When FeCoP (space group P-62m) is calculated with PBE, the density is 7.41 g/cm³, the energy above competing phases is 14 meV/atom, the cohesive energy is 5.01 eV/atom and the states at Fermi level is 0.27 per eV per atom.
When tetragonal Ga$_{2}$Au$_{4}$Ce (space group I4/mmm, No. 139) is calculated with r²SCAN, the formation energy is -0.48 eV/atom.
When trigonal Bi$_{2}$SrBa$_{3}$O$_{9}$ (space group P$\bar{3}$m1, No. 164) is calculated with r²SCAN, the density is 7.07 g/cm³, the energy above competing phases is 13 meV/atom and the cohesive energy is 4.71 eV/atom.
When monoclinic IrHgTe$_{2}$Cl (space group Pc, No. 7) is calculated with r2SCAN+rVV10, the calculated least direct gap is 1.12 eV.
We ran r²SCAN on cubic SnEuLi$_{2}$ (space group Fm$\bar{3}$m, No. 225) and found that its shear modulus is 28.5 GPa and its Young's modulus is 67 GPa.
When orthorhombic MnK$_{2}$Te$_{2}$ (space group Ibam, No. 72) is calculated with r²SCAN, the volume is 36.4 Å³/atom. As measured, it has a volume of 36.25 Å³/atom (diffraction).
When orthorhombic Eu$_{2}$PO$_{3}$N (space group Cmc2$_{1}$, No. 36) is calculated with r2SCAN+rVV10, the calculated least direct gap is 0.33 eV.
When hexagonal Fe$_{6}$SiP$_{2}$ (space group P$\bar{6}$2m, No. 189) is calculated with r²SCAN, the calculated band gap is 0.00 eV.
We ran r2SCAN+rVV10 on Ag6Mo10O33 (space group P-1) and found that its shear modulus is 22 GPa and its Young's modulus is 60 GPa.
When orthorhombic Ba$_{2}$OSe (space group Pmmn, No. 59) is calculated with r²SCAN, the density is 5.17 g/cm³ and the cohesive energy is 4.91 eV/atom.
When Sr2Hg2Te3F2 (space group I-4m2) is calculated with r²SCAN, the density is 6.63 g/cm³, the energy above competing phases is 35 meV/atom and the cohesive energy is 3.37 eV/atom.
We ran HSE06 on hexagonal CrMn$_{2}$Se$_{3}$ (space group P6$_{3}$/mcm, No. 193) and found that its calculated least direct gap is 1.05 eV.
When tetragonal SnAg$_{2}$BaS$_{4}$ (space group I$\bar{4}$2m, No. 121) is calculated with HSE06, the volume is 25.4 Å³/atom. When SnAg2BaS4 (I222) is measured, the volume is 24.78 Å³/atom (diffraction).
When rhombohedral AsI$_{3}$ is calculated with r2SCAN+D4, the lattice energy is 83.9 kJ/mol.
When full-Heusler AlNbFe$_{2}$ is calculated with r²SCAN, the formation energy is -0.22 eV/atom.
We ran r²SCAN on B<sub>4</sub>LuV (space group Cmmm) (remark: metallic, and in good metals electrons carry most of the heat) and found that its Debye mean of the sound speeds is 5.69 km/s, its highest sound speed in any direction is 8.46 km/s, its lowest sound speed in any direction is 4.69 km/s, its acoustic impedance of a polycrystal is 62.4 MRayl and its least lattice thermal conductivity at 300 K by Cahill's model is 1.62 W/(m K).
We ran r2SCAN+U on monoclinic Co$_{2}$KF$_{6}$ (space group Cm, No. 8) and found that its formation energy is -2.44 eV/atom.
We ran r²SCAN on orthorhombic Re$_{2}$AlLiO$_{8}$ (space group Cmmm, No. 65) and found that its volume is 10.2 Å³/atom.
When Sr3Bi2Si3O12 (space group Ia-3d) is calculated with r²SCAN, the volume is 13.8 Å³/atom.
When tetragonal Co$_{2}$YGe$_{2}$ (space group I4/mmm, No. 139) is calculated with r²SCAN, the density is 7.54 g/cm³.
We ran PBE on monoclinic VPbO$_{2}$F$_{3}$ (space group Cc, No. 9) and found that its formation energy is -2.39 eV/atom.
We ran HSE06 on orthorhombic BaLiCl$_{3}$ (space group Cmcm, No. 63) and found that its calculated least direct gap is 6.29 eV.
When monoclinic Mn$_{2}$Co$_{3}$Li$_{5}$O$_{10}$ (space group C2, No. 5) is calculated with r²SCAN, the formation energy is -1.90 eV/atom.
We ran PBEsol on KLiSi2O5 (space group Cc) and found that its formation energy is -2.58 eV/atom.